We ran r2SCAN on Sr2Ir2Sn [C2/c] and found that its principal component of the electric field gradient at the iridium site is -10.2 ×10²¹ V/m² and its Ir quadrupolar asymmetry parameter ηQ is 0.87.
When Al on Hf's site in Hf3SnO8 [P2] (site 1c at 0.5 0.5 0, in the growth that favours it most) is calculated with r2SCAN with HSE06 band edges, the ΔHf (EF = E_VBM + Eg/2) is 0.77 eV.
When Ca2Au6Si [Fm-3m] is calculated with r2SCAN, the principal component of the electric field gradient at the gold site is -13.7 ×10²¹ V/m², the Au quadrupolar asymmetry parameter ηQ is 0.00, the abs(CQ) for Au is 182 MHz and the maximum gold nuclear quadrupole resonance (NQR) frequency is 90.9 MHz.
We ran r2SCAN with HSE06 band edges on a C substitutional on O in Aurivillius-phase Bi2O9W2 [Pbcn] (defect on 8d at 0.25, 0.01, 0.41, under the growth conditions where it forms most easily) (remark: further charges may be stable) and found that its defect formation energy ΔHD,q (q = +2, EF = EV) is -0.24 eV.
When the 193Ir Mössbauer spectrum of La4IrPtI2 [P2/m] is calculated with r2SCAN+rVV10, the quadrupolar splitting for Ir is -2.64 mm/s, the principal component of the electric field gradient at the iridium site is -15.3 ×10²¹ V/m² and the Ir quadrupolar asymmetry parameter ηQ is 0.85.
We ran r2SCAN on La2AuZnSi2 [P-6m2] (remark: metallic, and in good metals electrons carry most of the heat) and found that its electronic contribution to the thermal conductivity at 300 K (Wiedemann–Franz law) is 6.6 W/m-K, its Pugh's ductility index (B/G) is 1.81, its longitudinal sound velocity is 4.58 km s⁻¹, its transverse speed of sound is 2.58 km s⁻¹, its Debye-averaged speed of sound is 2.87 km s⁻¹, its Debye temperature TD is 300 K and its amorphous limit of the lattice thermal conductivity is 0.67 W/m-K.
We ran r2SCAN with HSE06 band edges on vanadium on the Zr site in CaO8V2Zr [I-4m2] and found that its E_ZPL (electron capture, initial charge +1) is 2.22 eV, its E_rel (e⁻ capture at q = +1) is 0.82 eV, its avg. phonon energy (e⁻ capture at q = +1) is 83 meV, its classical activation energy for non-radiative electron capture by a centre of charge +1 is 0.60 eV, its emission peak energy for radiative electron capture in charge state +1 is 1.41 eV and its emission FWHM at 300 K for electron capture in charge state +1 is 0.64 eV.
We ran r2SCAN with HSE06 band edges on Ba on the Sn site in Ba2O8Sn3 [C2/m] (4h site at (0, 0.26, 0.5), under the most favorable growth conditions for the defect) (remark: further charges may be stable) and found that its defect formation energy ΔHD,q (q = 0, EF = EV) is 4.69 eV, its defect formation energy ΔHD,q (q = -1, EF = EV) is 6.04 eV and its defect formation energy ΔHD,q (q = -2, EF = EV) is 7.88 eV.
When Sc5Zr [P-62m] is calculated with r2SCAN, the electron count per formula unit in the interstitial region is 0.27.
When a Nb substitutional on Si in alpha-N4Si3 (6c site (0.08, 0.51, 0)) is calculated with r2SCAN with HSE06 band edges, the (+1/0) donor level above the valence band is 3.07 eV, the (+1/0) donor level below the conduction band is 3.06 eV, the (0/-1) acceptor level above the valence band is 4.07 eV, the (0/-1) acceptor level below the conduction band is 2.07 eV, the (-1/-3) transition level above the valence band is 5.56 eV and the (-1/-3) transition level below the conduction band is 0.57 eV.
When conduction-band electrons in antiperovskite CSm3Tl is calculated with HSE06, the Seebeck coefficient at 600 K and a carrier concentration of 1e+18 cm⁻³ is 16 μV K⁻¹, the Seebeck coefficient at 600 K and a carrier concentration of 1e+19 cm⁻³ is 12 μV K⁻¹, the Seebeck coefficient at 600 K and a carrier concentration of 1e+20 cm⁻³ is -30 μV K⁻¹ and the Seebeck coefficient at 600 K and a carrier concentration of 1e+21 cm⁻³ is -77 μV K⁻¹.
When the BiF3(100) (Pnma)/BaO2(110) (I4/mmm) heterointerface is calculated with r2SCAN+rVV10 with HSE06 band edges (remark: this method missed its lab check), the conduction band offset (BiF3 relative to BaO2) is -1.10 eV.
We ran r2SCAN on Pd9V2Y [P4/mmm] and found that its average Bader volume of Y is 12.9 Å³, its average Bader volume of V is 10.3 Å³ and its average Bader volume of Pd is 16.8 Å³.
When N on O's site in zircon-type ScVO4 [I41/amd] (in the growth that favours it most) is calculated with r2SCAN with HSE06 band edges (remark: further charges may be stable), the defect formation energy ΔHD,q (q = +3, EF = EV) is -1.60 eV and the defect formation energy ΔHD,q (q = +2, EF = EV) is 0.32 eV.
When marcasite-type RuSb2 is calculated with revTPSS, the mean atomic volume is 21.0 Å³/atom. When RuSb2 (Pnnm) is measured, the volume is 21.05 Å³/atom (diffraction).
When MnPt2Ta [P4/mmm] is calculated with r2SCAN + spin-orbit coupling, the orbital moment μL of Mn for spins parallel to the c axis is 0.042 μB, the Ta orbital magnetic moment (spin quantization axis along [110]) is -0.059 μB and the Mn orbital magnetic moment (spin quantization axis along [110]) is 0.015 μB.
When p-type transport in INaNiO6 [P312] is calculated with HSE06 + spin-orbit coupling (remark: The holes are so heavy that they may hop rather than move in bands, which the calculation assumes), the Seebeck coefficient at 300 K and a carrier concentration of 1e+18 cm⁻³ is 795 μV K⁻¹, the Seebeck coefficient at 300 K and a carrier concentration of 1e+19 cm⁻³ is 596 μV K⁻¹, the Seebeck coefficient at 300 K and a carrier concentration of 1e+20 cm⁻³ is 400 μV K⁻¹ and the Seebeck coefficient at 300 K and a carrier concentration of 1e+21 cm⁻³ is 213 μV K⁻¹.
When interstitial Ag in amorphous Ta2O5 (mean over sites) is calculated with HSE06 (remark: this method missed its lab check; a learned potential made the glass; only 2 of 6 sites gave a value), the ε_vert(0→+1) − E_VBM is 2.96 eV, the 0 → +1 charge transition level below the conduction band bottom, atoms fixed in the relaxed structure of charge state 0 is 1.96 eV, the ε_vert(0→-1) − E_VBM is 5.06 eV, the 0 → -1 charge transition level below the conduction band bottom, atoms fixed in the relaxed structure of charge state 0 is -0.14 eV, the ε_vert(-1→0) − E_VBM is 2.65 eV and the -1 → 0 charge transition level below the conduction band bottom, atoms fixed in the relaxed structure of charge state -1 is 2.27 eV.
When Al3PtRh2Zr3 [P-62m] is calculated with r2SCAN, the principal component of the electric field gradient at the platinum site is 20.0 ×10²¹ V/m² and the Pt quadrupolar asymmetry parameter ηQ is 0.00.
We ran r2SCAN + spin-orbit coupling on Ir2TaV [P4/mmm] and found that its magnetocrystalline anisotropy coefficient is 0.56 MJ/m³ and its MAE is 0.21 meV per magnetic atom.
We ran r2SCAN on CoGa2La3 [C2/c] and found that its La 5d partial density of states at the Fermi level per eV per La atom is 0.77, its La 4f partial density of states at the Fermi level per eV per La atom is 0.089, its Co 3d partial density of states at the Fermi level per eV per Co atom is 0.79, its Ga 4s partial density of states at the Fermi level per eV per Ga atom is 0.024 and its Ga 4p partial density of states at the Fermi level per eV per Ga atom is 0.44.
When Sr2CeInS5 [Cmc21] is calculated with r2SCAN+rVV10 shifted to the HSE06 gap, the calculated E_onset − Eg is 0.61 eV, the energy at which direct absorption first reaches 10 per micrometre is 5.16 eV, the 589 nm absorption coefficient due to k-conserving transitions is 0.00 per μm and the ideal PCE at 0.5 μm absorber thickness (direct transitions only) is 3.6 %.
We ran r2SCAN on the 193Ir Mössbauer spectrum of Pb2MgIrO6 [P21/c] and found that its quadrupolar splitting for Ir is 0.39 mm/s, its principal component of the electric field gradient at the iridium site is 2.22 ×10²¹ V/m² and its Ir quadrupolar asymmetry parameter ηQ is 0.92.
When S on the N site in NOS2Y3 [C2/m] (Δμ at the growth limit of lowest defect ΔHf) is calculated with r2SCAN with HSE06 band edges (remark: further charges may be stable), the ΔHf (EF = E_VBM + Eg/2) is -0.11 eV.